Simulation summary

Calculations on ordered Mg₀.₂₅Zn₀.₇₅O (space group P3m1) (+4.5% [0001] uniaxial strain) with PET-OMAD-S (machine-learned potential) yield an energy relative to the unstrained cell of 10.46 meV/atom and a uniaxial stress, positive in tension of 6.548 GPa.
With PET-OMat-S (machine-learned potential), we obtain for Ca3BN3 (space group P4/mmm) a formation energy of -1.14 eV per atom.
Calculations on NaCl-type lanthanum antimonide with DFT-PBEsol (remark: without LO-TO splitting) yield a highest zone-center phonon of 126 cm⁻¹.
With DFT-PBEsol, we obtain for Ge4S5Te3 (space group Cm) a formation energy of -0.14 eV per atom.
Calculations on Ni₃Au₂Cd₃ (space group Pmmm) (+1.6% (001) biaxial strain, out-of-plane dimension fixed) with DFT-PBE yield a lowest optical phonon at the zone centre (negative if imaginary) of 50.78 cm⁻¹.
With DFT-PBEsol, we obtain for zirconium monosilicide (space group Cmcm) a density of states within about 0.4 eV of the Fermi level of 0.448 states/eV per atom.
Calculations on SnSi₂O₆ (space group C222) with DFT-PBE yield a lattice constant a of 5.239 Å, a lattice constant b of 9.622 Å, a lattice constant c of 5.913 Å, a density of 3.018 g/cm³ and a mean distance to the nearest neighbour of 1.661 Å.
With GW (G₀W₀@PBE), we obtain for sodium antimony disulfide (space group R3̄m) a calculated band gap of 1.55 eV. Experiment gives NaSbS2 (C2/c) an optical gap of 1.73 eV (at room temperature, by diffuse reflectance, on a powder).
With DFT-PBEsol, we obtain for Pb₂Cd₂SnTe₅ (space group R3m) a formation energy of -0.31 eV per atom.
Calculations on TiMoTe4 (space group P-6m2) with PW91 yield a density of states within about 0.2 eV of the Fermi level of 0.332 states/eV per atom.
With MACE-MPA-0+D3(BJ) (machine-learned potential), we obtain for SiCl₃ (space group C2/m) (+6.75% [010]/[100] shear strain) (remark: without LO-TO splitting) a highest zone-center phonon of 602 cm⁻¹.
Calculations on ordered Mg₀.₅Hg₀.₅S (space group R3m) ((0001) biaxial strain, ε = +1.5%) with vdW-DF-cx yield a volume of 25.0 Å³ per atom.